DFT results

Ga3Te4 (I41/amd, no. 141), Ge(Ga) (6-fold site), on 1 of 12 sublattice sites by GGA-PBE -> lattice constant a 8.404 Å, lattice constant c 11.80 Å, mean distance from the doped site to its 6 nearest neighbours 2.941 Å, change in volume per atom 0.459 %
ZnGeN2 (P21/c), (010) surface, 9.6 Å film by LDA -> ionization energy 6.2 eV
WMoGeSi3 (P4mm), (110) surface, 9.1 Å film by GGA-PBE -> density of states within about 0.2 eV of the Fermi level 0.490 states/eV per atom
HgCd4MgSe6 (Cm, no. 8) by PBE0@PBE -> calculated band gap 2.0 eV
(100) ordered SrZr0.5Ti0.5O3 surface (I4/m, no. 87), thickness t = 11.2 Å by vdW-DF (remark: doubtful: it includes the strain energy of another functional's geometry) -> surface energy 1.2 J/m2
Mg2LaNi (Cmcm), Pd substituting for Ni, 25% Pd by GGA-PBEsol -> density of states within about 0.4 eV of the Fermi level 0.609 states/eV per atom
K (Im-3m) by GGA-PBE (remark: doubtful) -> volume 74 Å³/atom; vs observed: volume = 75.62 Å³/atom (diffraction)
(110) monoclinic In2Ge2O7 surface, thickness t = 10.5 Å by GGA-PBE -> ionization energy 7.3 eV
(001) C49 TiSi2 surface (Cmcm, no. 63), thickness t = 5.3 Å by GGA-PBEsol -> density of states within about 0.2 eV of the Fermi level 0.454 states/eV per atom
(100) ordered In0.5Ga0.5As surface (Pmn21, no. 31), thickness t = 16.5 Å by HSE -> calculated band gap 1.4 eV; vs observed: bulk In0.5Ga0.5As (alloy, F-43m): band gap = 0.81 eV
(001) orthorhombic ZnAs surface, thickness t = 3.8 Å by PBE+D3 -> electron affinity 3.6 eV
AlGa2P2As (P3m1, no. 156), Ge(P) (next to 3 Al and 1 Ga), on 1 of 8 sublattice sites by SCAN (remark: doubtful: it includes the strain energy of another functional's geometry) -> substitution energy 2.3 eV
MoNbSe4 (P-6m2, no. 187), V(Se) (q = 0) (next to 3 Nb), 24-atom supercell, referenced to the pure elements by PBE+rVV10L (remark: doubtful: it includes the strain energy of another functional's geometry) -> defect formation energy 2.3 eV
ordered W0.375Mo0.625 (Pmmm, no. 47), V(Mo) (q = 0) (site 2 of 4), W-rich limit, 32-atom supercell by GGA-PBE (remark: doubtful) -> defect formation energy 3.1 eV
elpasolite YLiCs2Cl6 by r²SCAN -> lattice constant a 10.49 Å; vs observed: a = 10.479 Å (elpasolite (cubic K2NaAlF6 type), powder X-ray diffraction)
BeZn2S2Te (Imm2), (010) surface, 7.8 Å film by r²SCAN -> surface energy 0.5 J/m2
GaIn5Se6 (Cm, no. 8) by PET-MAD-S 1.6+D3(BJ) (machine-learned potential) -> energy of formation -0.7 eV/atom
ordered In0.25Ga0.25Al0.5P (R3m, no. 160) by GW (G0W0 from PBE) -> calculated band gap 1.9 eV
rhombohedral graphite (C) (R-3m), under -0.75% of biaxial strain in the (0001) plane by r²SCAN -> calculated gap between filled and empty levels 0.019 eV
ordered In0.5Ga0.5Se (P-3m1, no. 164), ultrathin sheet, 3L by PBE+D3(BJ) (remark: doubtful) -> ionization energy 5.5 eV
ordered In0.5Ga0.25Al0.25As (Pmm2, no. 25), Cd(Ga), on 1 of 4 sublattice sites by TPSS (remark: doubtful: it includes the strain energy of another functional's geometry) -> substitution energy 1.0 eV
(001) CuNi surface (C2/m, no. 12), thickness t = 8.4 Å by r²SCAN+rVV10 (remark: doubtful: it includes the strain energy of another functional's geometry) -> surface energy 2.4 J/m2
Al3GaIn2Sb6 (Cm, no. 8), Te(Sb) (site 3 of 6), Te doping level: 8.33% by r²SCAN -> lattice constant a 14.79 Å, lattice constant b 4.488 Å, lattice constant c 12.66 Å, mean distance from the doped site to its 4 nearest neighbours 2.867 Å, change in volume per atom 1.570 %
Zn4SSeTe2 (P3m1), neutral Zn vacancy (next to 3 S and 1 Te), 32-atom cell by GGA-PBE -> calculated widest gap near the Fermi level 1.119 eV, calculated gap between filled and empty levels 0.000 eV
ordered Ta3Sn0.5Ge0.5 (Pm-3, no. 200), As(Ge), on 1 of 4 sublattice sites by GGA-PBEsol -> lattice constant a 5.192 Å, mean distance from the doped site to its 12 nearest neighbours 2.894 Å, change in volume per atom -0.122 %
ordered SiAs0.5P0.5 (Cm, no. 8) by PET-OMat-S+D3(BJ) (machine-learned potential) -> volume 21 Å³/atom
ScTaPb3Ge (C2) by GGA-PBE (remark: doubtful: the cell and its end members may not have kept one structure) -> energy of mixing from ScTaGe4 and ScTaPb4 in the F222 structure 76.91 meV/atom
SnZrO4 (P-3m1, no. 164), Cl(O) (next to 3 Sn), on 1 of 16 sublattice sites by r²SCAN+rVV10 -> calculated widest gap near the Fermi level 2.258 eV, calculated gap between filled and empty levels 0.000 eV
CrSi2 (I4/mmm, no. 139), Ta(Cr), on 1 of 9 sublattice sites by AM05 -> density of states within about 0.4 eV of the Fermi level 0.237 states/eV per atom
ordered Na6ZnSe0.5S3.5 (P3m1, no. 156) by PET-OMat-S (machine-learned potential) -> shear modulus (Hill average) 13.43 GPa, Young's modulus (Hill average) 35.05 GPa, highest zone-centre vibration of the computed cell 289.0 cm⁻¹, energy of mixing from Na6ZnSe4 and Na6ZnS4 in the P63mc structure 1.958 meV/atom, Poisson's ratio (Hill average) 0.304, longitudinal speed of sound in a polycrystal 4.462 km/s
Al5InN6 (Cm, no. 8), B(Al) (site 4 of 5), on 1 of 10 sublattice sites by LDA -> substitution energy 2.9 eV
ordered Si0.5Ge2.5N4 (Pm, no. 6) by HSE03 -> calculated widest gap near the Fermi level 3.853 eV, calculated gap between filled and empty levels 3.853 eV